Computed values

| formula | space group | case | functional | remark | result | measured |
|---|---|---|---|---|---|---|
| Th2NiP2 | P63/mmc | (10-14) surface, no spin | r²SCAN | - | WF 3.08 eV | - |
| CaCuGe2O6 (110) | C2/c | - | r²SCAN | - | E_surf 0.85 J/m² | - |
| CaY3Ag4 | P4/mmm | neutral vacancy on the Ca sublattice (V_{Ca}) | r²SCAN | - | total magnetic moment difference (cell with one vacancy minus perfect cell) 0.00 μB | - |
| Ag2Te2S (001) | C2/m | - | RPBE | relaxed again to a c axis 28% longer than its try's | hydrogen adsorption energy calculated with the RPBE functional 0.10 eV; RPBE E_ad(OH) 1.05 eV; H adsorption energy minus OH adsorption energy (RPBE) -0.95 eV | - |
| Zr5Sn3C (21-30) | P63/mcm | - | r²SCAN | - | E_surf 1.53 J/m² | - |
| NaGdTiO4 | Pbcm | - | r²SCAN+U+rVV10 | - | ΔH_f -3.25 eV atom⁻¹ | - |
| AuSn2 | Pa-3 | - | r²SCAN+rVV10 | - | net magnetic moment μ 0.00 μ_B/atom | - |
| ordered TiSn0.5Si1.5 | C2221 | - | r²SCAN | - | theoretical density 5.25 g/cc; decomposition energy ΔE_d (compound minus competing phases) 205 meV per atom; cohesion energy 4.77 eV atom⁻¹; N(E_F) 0.35 per eV per atom | - |
| La3RhO6 | R-3 | - | r²SCAN | - | ΔH_f -2.99 eV atom⁻¹ | - |
| Sc2AsS | P63/mmc | - | r²SCAN | - | G-modulus 63 GPa; E 155 GPa | - |
| SrGaSn | P63/mmc | - | GGA-PBEsol | - | atomic volume 27.4 Å³ per atom | volume = 27.91 Å³/atom (diffraction) |
| W3Re | Fm-3m | - | GGA-PBEsol | - | theoretical density 19.87 g/cc; decomposition energy ΔE_d (compound minus competing phases) 51 meV per atom; N(E_F) 0.68 per eV per atom | - |
| ordered Hf0.5Zr0.5 | P-6m2 | - | r²SCAN | - | ΔH_f 0.01 eV atom⁻¹ | - |
| La3Co2Sn7 | Cmmm | - | r²SCAN+rVV10 | - | atomic volume 24.4 Å³ per atom | volume = 24.28 Å³/atom (diffraction) |
| Y6Co2In | Immm | - | r²SCAN+rVV10 | - | atomic volume 25.5 Å³ per atom | - |
| La4Bi3Se | P2/c | - | r²SCAN+rVV10 | - | K_0 57 GPa | - |
| Li5SbO5 | C2/m | - | r²SCAN+rVV10 | - | ΔH_f -2.07 eV atom⁻¹ | - |
| Ni7Pt | Fm-3m | - | r²SCAN | - | K_0 206 GPa | - |
| La2MgVO6 | R-3 | - | r²SCAN | - | maximum local magnetic moment 0.78 μB; μ_0M 0.10 T; energetic preference for ferromagnetism over the lowest-lying alternative ordering 5 meV per magnetic atom | - |
| Y2BeC2 | I4/mmm | - | r²SCAN+rVV10 | - | G-modulus 46 GPa; E 122 GPa | - |
| Y2Ru2Si (001) | Immm | slab: large | PET-MAD, on a structure that it relaxed and DFT didn't | - | E_ads(CO) from MLIP relaxation -1.09 eV | - |
| ThHOCl | P-3m1 | - | HSE06+D3 | - | computed E_g (direct) 4.45 eV; computed electronic band gap E_g with SOC included 4.34 eV; theoretical density 7.10 g/cc; decomposition energy ΔE_d (compound minus competing phases) 54 meV per atom | - |
| ZnAlSbTe | R3m | - | r²SCAN | - | atomic volume 29.1 Å³ per atom | - |
| cobalt(II,III) oxide | Fd-3m | - | r²SCAN+rVV10 | - | ΔH_f -1.41 eV atom⁻¹ | formation enthalpy = -892 kJ/mol, or -1.32 eV/atom (cubic) |
| ScAsTe | Pnma | - | HSE | - | computed electronic band gap 0.00 eV | - |
| CoZr31N32 | Pm-3m | - | r²SCAN | - | theoretical density 7.21 g/cc; decomposition energy ΔE_d (compound minus competing phases) 29 meV per atom; cohesion energy 7.10 eV atom⁻¹; N(E_F) 0.29 per eV per atom | - |
| Er2Al | Pnma | - | HSE | 4f levels left out | computed electronic band gap 0.00 eV | - |
| Co2VGe | Fm-3m | - | r²SCAN | - | G-modulus 91 GPa; E 241 GPa | - |
| Y3RhGa3 | Cmcm | - | r²SCAN | - | K_0 84 GPa | - |
| Ca2BiVO6 | Cmc21 | - | HSE | without LO-TO splitting | highest phonon wavenumber at q = 0 (without LO–TO splitting) 888 cm-1 | - |
| Ni4Pt5 | I4/mmm | - | r²SCAN+rVV10 | - | G-modulus 106 GPa; E 278 GPa | - |
| Fe2Co3Al | Cmmm | (110) surface | r²SCAN | - | E_surf 2.81 J/m² | - |